Computed values

formula, space group, case, experimental value, functional, remark, result
LiSiBO4, I-4, -, -, DFT (r2SCAN), -, formation enthalpy -2.77 eV per atom
Li3V(SO4)3, P-1, -, -, DFT (r2SCAN), -, mean atomic volume 11.7 Å^3/atom
GdCu6AlSb6F42, P-1, -, -, DFT (r2SCAN), the magnetic order is undecided, net spin moment 0.00 μB per atom
TlScTeO6, P321, -, -, hybrid DFT (HSE06), -, computed minimum vertical gap between the valence and conduction bands 3.05 eV; computed SOC-corrected band gap 2.97 eV
germanium arsenide (GeAs), C2/m, -, "GeAs (monoclinic layered, C2/m): band gap = 0.8 eV (single crystal, 77 K, scanning tunnelling spectroscopy)", r2SCANh, -, computed E_gap 1.87 eV
Cr3MoO6, R3, -, -, r2SCAN+U, -, formation enthalpy -2.25 eV per atom
Mg4Zn3O7, P63, -, -, HISS, -, "computed electronic band gap at the HISS level 4.96 eV; computed smallest vertical gap relative to the band gap E_g, both from HISS 0.00 eV"
Cd2TiS4, I-42m, -, -, HSE06+D3, -, mean atomic volume 24.3 Å^3/atom
NiTeSe, Pmn21, -, -, r2SCAN+D4, -, largest atomic magnetic moment 0.98 μ_B; magnetisation μ_0M 0.00 T; Fermi-level spin polarization magnitude 0.00 %; FM stabilisation energy against the most favourable competing order -51 meV per magnetic atom
CsTb3Ni8As8, P4/mmm, -, -, DFT (r2SCAN), -, mean atomic volume 17.7 Å^3/atom
pure-silica zeolite A (SiO2), -, interstitial hydrogen, -, "derived from the study of a defect (r2SCAN, against HSE06's band edges), and from the study of self-trapping (r2SCAN, with the carrier's self-interaction removed)", -, energy to replace an electron hole with H⁺ -0.86 eV
Nb5Si3P, P63/mcm, -, -, DFT (r2SCAN), -, bulk modulus B 195 GPa